Ca2Hf7O16 (R-3): calculated and measured properties

Lattice constant a. Calculations give 6.304 Å with r²SCAN. In the lab it is 6.329 Å (diffraction) and 6.329 Å (powder, X-ray diffraction).

Volume. Calculations give 12.18 Å³/atom with r²SCAN, 12.21 Å³/atom with PBE0, 11.95 Å³/atom with GGA-PBEsol, 12.37 Å³/atom with SevenNet-0 (machine-learned potential), 12.2 Å³/atom with HSE06 and 12.09 Å³/atom with r²SCAN+rVV10. In the lab it is 12.21 Å³/atom (diffraction).

Density. Calculations give 8.63 g/cm³ with HSE06, 8.71 g/cm³ with r²SCAN+rVV10, 8.64 g/cm³ with r²SCAN and 8.63 g/cm³ with PBE0. In the lab it is 8.346 g/cm³ (powder).

Lattice constant c. Calculations give 26.29 Å with r²SCAN. Measurements give 26.396 Å (diffraction).